{"formula": "rhombohedral CO₂", "sg": "R3̄c, #167", "case": "under an applied pressure of 2 GPa", "xc": "HSE06+D3", "calculated smallest direct gap [eV]": 8.669}
{"formula": "trigonal HgMg₃S₃Te", "sg": "P3m1, #156", "xc": "TASK", "calculated smallest direct gap [eV]": 1.024}
{"formula": "CsRbK2Pt2Te4", "sg": "C2", "case": "+1% biaxial strain in the (010) plane, other dimensions held", "xc": "DD-r²SCANH+SOC", "calculated smallest direct gap [eV]": 2.267}
{"formula": "hexagonal lithium tantalum telluride (LiTaTe₂)", "sg": "P6₃/mmc, #194", "xc": "DFT-PBEsol", "calculated smallest direct gap [eV]": 1.006}
{"formula": "hexagonal ordered Si₀.₅Sn₀.₅", "sg": "P6₃mc, #186", "xc": "MS2", "calculated smallest direct gap [eV]": 0.817}
{"formula": "trigonal magnesium cadmium zinc selenide (MgCdZn₄Se₆)", "sg": "P3m1, #156", "xc": "TASK", "calculated smallest direct gap [eV]": 2.458}
{"formula": "Y3InS6", "sg": "Cmc21", "case": "-2.25% uniaxial strain along [100], other dimensions held", "xc": "DFT-r2SCAN", "calculated smallest direct gap [eV]": 2.513}
{"formula": "InCu3Se2", "sg": "C2/m", "xc": "GW (G0W0 from r²SCAN)", "calculated smallest direct gap [eV]": 0.514}
{"formula": "RbPbRhF6", "sg": "F-43m", "case": "on the lattice of RbBaRhF6", "xc": "GW (G0W0 from r²SCAN)", "calculated smallest direct gap [eV]": 3.970}
{"formula": "AlGeTe3", "sg": "P-31m", "xc": "B3PW91", "calculated smallest direct gap [eV]": 2.183}
{"formula": "Ba3AsClBr2", "sg": "P4/mmm", "case": "on the lattice of Sr3AsClBr2", "xc": "TM", "calculated smallest direct gap [eV]": 0.386}
{"formula": "tetragonal BaSrTi₂Sn₄O₁₂", "sg": "I4mm, #107", "xc": "M06-2X", "calculated smallest direct gap [eV]": 6.530}
{"formula": "monoclinic C₃H₆NSb", "sg": "C2/c, #15", "case": "under an applied pressure of 4 GPa", "xc": "DD-RSH-CAM", "calculated smallest direct gap [eV]": 5.063}
{"formula": "monoclinic Sc₃AsS₃", "sg": "Cm, #8", "xc": "DFT-HSE06", "calculated smallest direct gap [eV]": 2.922, "median energy of the optical transitions [eV]": 5.925}
{"formula": "tetragonal ytterbium bismuth oxide (YbBiO₄)", "sg": "I4₁/amd, #141", "xc": "HLE17", "remark": "4f levels left out", "calculated smallest direct gap [eV]": 1.384}
{"formula": "monoclinic MgGeN₂", "sg": "Cm, #8", "experiment": "MgGeN2 (Pna21): band gap 4.28 eV (film, optical transmittance)", "xc": "DFT-HSE06", "calculated smallest direct gap [eV]": 2.802}
{"formula": "monoclinic Ge₂Mg₂S₃Te", "sg": "Cm, #8", "xc": "GAM", "calculated smallest direct gap [eV]": 1.284}
{"formula": "AuAlTiSe4", "sg": "I-4", "case": "on the lattice of AgAlTiSe4", "xc": "CAM-B3LYP", "calculated smallest direct gap [eV]": 4.656, "median energy of the optical transitions [eV]": 7.626}
{"formula": "BrI", "sg": "Cmcm", "case": "started as Cmcm", "xc": "HSE06+D3(BJ)", "calculated smallest direct gap [eV]": 2.207}
{"formula": "orthorhombic Mg₂TiSiN₄", "sg": "Pmn2₁, #31", "case": "(001)-plane biaxial strain: +1.5%", "xc": "TASK", "calculated smallest direct gap [eV]": 3.904}
{"formula": "monoclinic W₃Se₃S₂Te", "sg": "Cm, #8", "xc": "rev-vdW-DF2", "calculated smallest direct gap [eV]": 1.206}
{"formula": "monoclinic C₄H₇BrINTe₂", "sg": "Cc, #9", "case": "under an applied pressure of 3 GPa", "xc": "DFT-PBEsol", "calculated smallest direct gap [eV]": 1.463}
{"formula": "RbMgNaTe2", "sg": "I-4m2", "xc": "DD-RSH-CAM", "calculated smallest direct gap [eV]": 3.123}
{"formula": "monoclinic LiH₃O₂", "sg": "C2/m, #12", "xc": "r²SCANh", "calculated smallest direct gap [eV]": 6.697}